Calculated properties

| formula | space group | case | experiment | theory | result |
|---|---|---|---|---|---|
| Co2AlSi2 | #164 | double counting: fixed, bands: r2scan, kelvin: 600 | - | r2SCAN+DMFT at 600 K with a fixed double counting, paramagnetic | paramagnet's gap by DMFT 0.0 eV; mass enhancement by DMFT 1.18; electronic heat capacity coefficient γ by DMFT, per formula unit 3.5 mJ/(mol K²); paramagnet's largest lasting local moment along one axis by DMFT 0.05 μB; largest instantaneous local moment along one axis by DMFT 1.25 μB |
| SrIn2ZrN4 | #156 | - | - | DFT (r2SCAN) | density 6.39 g/cm³; energy above competing phases 30 meV/atom; cohesive energy 4.74 eV/atom; states at Fermi level 0.03 per eV per atom |
| Cu2Co3O5 | #156 | - | - | r2SCAN+U | magnetic moment 0.00 μB/atom |
| NdAlBi2 | P21/m | - | - | r2SCAN+rVV10 | formation energy -0.56 eV/atom |
| TaRe4C5 | #38 | - | - | DFT (r2SCAN) | volume 10.2 Å³/atom |
| chalcopyrite MgSiAs2 | - | - | - | r2SCAN+rVV10 | density 3.62 g/cm³; energy above competing phases -21 meV/atom; cohesive energy 3.60 eV/atom |
| Mg2(CH2O2N)(BO3) | #4 | - | - | r2SCAN+rVV10 | shear modulus 14 GPa; Young's modulus 35 GPa |
| IrAs3 | #204 | - | density = 9.12 g/cm³ (skutterudite) | r2SCAN+rVV10 | density 9.05 g/cm³; energy above competing phases -72 meV/atom; cohesive energy 4.67 eV/atom |
| LiTlBr4 | #14 | - | - | r2SCAN+rVV10 | density 4.98 g/cm³; energy above competing phases 19 meV/atom; cohesive energy 2.59 eV/atom |
| RbIn3Al4Se8 | #1 | - | - | r2SCAN+rVV10 | density 4.44 g/cm³; energy above competing phases 37 meV/atom; cohesive energy 3.76 eV/atom |
| AgSbSe | #2 | - | - | r2SCAN+rVV10 | volume 26.6 Å³/atom |
| In4Si | #147 | - | - | DFT (r2SCAN) | volume 25.0 Å³/atom |
| Mg5Te4S | #119 | - | - | hybrid DFT (HSE06) | theoretical least direct gap 3.06 eV |
| MnFe5B3 | #12 | - | - | DFT (r2SCAN) | density 7.13 g/cm³; energy above competing phases 64 meV/atom; cohesive energy 5.22 eV/atom; states at Fermi level 0.46 per eV per atom |
| ZnIn2S4 | #82 | - | ZnIn2S4 (P63mc): band gap = 2.46 eV (powder, diffuse reflectance); ZnIn2S4 (hexagonal, P63mc): band gap = 2.4 eV (powder, UV-vis diffuse reflectance) | hybrid DFT (HSE06) | theoretical least direct gap 2.65 eV; theoretical band gap with spin-orbit coupling 2.62 eV |
| VO(AsO4) | P4/n | - | - | hybrid DFT (HSE06) | theoretical band gap 3.61 eV |